DFT results

Crystal  Space group  System  Method  Remark  Result  expt.
CsGeI3  R3m, rhombohedral  -  DFT-PBEsol  -  formation energy from the elements -1.03 eV/atom  -
rutile CrO2  P4_2/mnm, tetragonal  -  DFT-PBEsol  not the ground state  volume per atom 9.3 Å³ per atom  volume = 9.50 Å³/atom (diffraction)
ReMoO6  Imma  at 4.5 GPa  DFT-PBEsol  -  DOS near EF (about ±0.4 eV) 0.162 states/eV per atom  -
TiSiO4  Cmmm, orthorhombic  (001) in-plane biaxial strain of -0.5%  DFT-r2SCAN  -  computed bandgap 1.50 eV  -
CdSiAs2  I-42d, tetragonal  in the unit cell of ZnSiAs2  HSE06@PBE  -  computed bandgap 1.92 eV  unstrained CdSiAs2 (I-42d): band gap = 1.6 eV
LiAlO2  R3m  at 4.5 GPa  DFT-PBE  -  unit-cell edge length a 2.817 Å; unit-cell edge length c 15.31 Å; density ρ 3.122 g cm⁻³; nearest-neighbor distance averaged over all atoms 1.873 Å; average first-shell bond length around the Li site 1.819 Å  LiAlO2 (phase not stated) at ambient pressure: density = 2.55 g/cm³
ZrRe2O8 (zirconium rhenium oxide)  -  2D form  DFT-r2SCAN  -  DOS near EF (about ±0.2 eV) 0.417 states/eV per atom  -
TaMoSe4 (tantalum molybdenum selenide)  P-6m2, hexagonal  uniaxially strained by +0.8% along [11-20]  rev-vdW-DF2  -  unit-cell edge length a 3.377 Å; unit-cell edge length c 12.96 Å; density ρ 7.655 g cm⁻³; nearest-neighbor distance averaged over all atoms 2.568 Å; minimum distance from Se to its nearest neighbors 2.550 Å; largest Se–ligand distance in the first coordination shell 2.593 Å  -
CaAl2Si2 (calcium aluminum silicide)  P-3m1, trigonal  biaxially strained by +3% in the (0001) plane, cell otherwise fixed  DFT-r2SCAN  -  softest optical mode frequency at q = 0 (negative if unstable) 113.7 cm-1  -
Ta2CN  P4/nmm, tetragonal  (100) in-plane biaxial strain of +3%  DFT-PBE  -  computed bandgap 0.00 eV  -
ordered Ba0.5Sr0.5TiO3  R3m, rhombohedral  (0001) in-plane biaxial strain of +2%  r²SCAN+D3(BJ)-ATM  -  static dielectric constant 71.4  unstrained Ba0.5Sr0.5TiO3 (alloy, Pm-3m): static permittivity = 1994 (ceramic, 298 K, at 100 MHz)
InS (indium sulfide)  I4/mcm, tetragonal  -  PET-OMAD-S (machine-learned potential)  -  volume per atom 24.0 Å³ per atom  InS (Pnnm): volume = 23.29 Å³/atom (diffraction)
ordered Ge0.25Si0.75C  R3m, rhombohedral  pressure: 5 GPa  DFT-PBEsol  -  unit-cell edge length a 2.907 Å; unit-cell edge length c 34.78 Å; density ρ 4.011 g cm⁻³; nearest-neighbor distance averaged over all atoms 1.817 Å; minimum distance from C to its nearest neighbors 1.744 Å; largest C–ligand distance in the first coordination shell 1.974 Å  -
YSc4In3N8 (yttrium scandium indium nitride)  Pm, monoclinic  -  MACE-MPA-0 (machine-learned potential)  -  volume per atom 12.4 Å³ per atom  -
Bi2Se3  Pnma  -0.8% biaxial strain in the (010) plane  MACE-MPA-0+D3(BJ) (machine-learned potential)  -  volume per atom 27.7 Å³ per atom  unstrained Bi2Se3 (Pnma): volume = 28.11 Å³/atom (diffraction)
KCaZrNbO6  F-43m, cubic  -  DFT-r2SCAN  -  CBM effective mass 0.51 mₑ  -
ordered Zr0.5Ti0.5Si  Pmm2, orthorhombic  -  MACE-MPA-0 (machine-learned potential)  -  softest optical mode frequency at q = 0 (negative if unstable) 138.8 cm-1  -
ZnSnN2 (zinc tin nitride)  P-6m2, hexagonal  -  DFT (LDA)  -  DOS near EF (about ±0.2 eV) 0.244 states/eV per atom  -
SnGeN2  I-42d  -  PET-OMat-S (machine-learned potential)  -  formation energy from the elements 0.28 eV/atom  -
IrSb3  Im-3  +0.8% uniaxial strain along [111]  MACE-MPA-0+D3(BJ) (machine-learned potential)  -  volume per atom 25.1 Å³ per atom  unstrained IrSb3 (Im-3): volume = 24.76 Å³/atom (diffraction)
Ti2Si3C5  P3m1  +2.4% uniaxial strain along [1-100]  DFT-PBEsol  -  CBM effective mass 0.82 mₑ  -
L12 PtFe3  Pm-3m  -  PW91  -  DOS near EF (about ±0.2 eV) 1.178 states/eV per atom; avg. Fermi velocity vF 3.134 10⁵ m/s; spin polarization near the Fermi level -32.04 %; largest local magnetic moment (spin contribution) 2.586 μ_B  ordered moment = 2.7 μB (for Fe)
rock-salt SnAs  -  -  DFT-PBEsol  -  unit-cell edge length a 5.716 Å; density ρ 6.888 g cm⁻³; nearest-neighbor distance averaged over all atoms 2.858 Å; minimum distance from Sn to its nearest neighbors 2.858 Å; largest Sn–ligand distance in the first coordination shell 2.858 Å  a = 5.68 Å (rock-salt)
MgSiO3  Pbcn  -3% biaxial strain in the (010) plane  DFT (LDA)  -  CBM effective mass 0.44 mₑ  -
LuInSn  Imma  -  revPBE  -  computed bandgap 0.00 eV  -
Ba3ScCoO6 (barium scandium cobalt oxide)  R-3c, rhombohedral  -  DFT-r2SCAN  -  magnetization M 0.00 μ_B/atom  -
Mg4VN4 (magnesium vanadium nitride)  P-43m, cubic  (110) in-plane biaxial strain of +2.4%  DFT (LDA)  -  computed bandgap 0.00 eV  -
rock-salt ZrN  Fm-3m, cubic  -  DFT-PBE  -  DOS near EF (about ±0.2 eV) 0.332 states/eV per atom; avg. Fermi velocity vF 10.19 10⁵ m/s; Hill-averaged shear modulus GH 151.6 GPa; Hill Young's modulus EH 378.9 GPa; elastic stiffness constant C11 533.0 GPa; elastic stiffness constant C12 112.2 GPa  shear modulus = 157 GPa (cubic rocksalt), Young's modulus = 500 GPa (cubic), C11 = 471 GPa (rock salt), C12 = 88 GPa (rock salt)
W2MoSi6 (tungsten molybdenum silicide)  C222, orthorhombic  (010) in-plane biaxial strain of -3.6%  DFT (LDA)  without LO-TO splitting  highest-frequency Γ mode without LO–TO splitting 483 cm-1  -
Mg2TiSiO6  R3, rhombohedral  -  DFT-PBEsol  -  hole conductivity effective mass (directional harmonic mean) 1.610 mₑ  -
Pb2NCl  R-3m  -  DFT-PBE  -  DOS near EF (about ±0.2 eV) 0.118 states/eV per atom  -
Mg-Fe-Ga compound MgFe6Ga6  P6/mmm, hexagonal  -  DFT-PBEsol  -  DOS near EF (about ±0.4 eV) 0.529 states/eV per atom; spin polarization near the Fermi level -28.81 %; largest local magnetic moment (spin contribution) 1.893 μ_B  -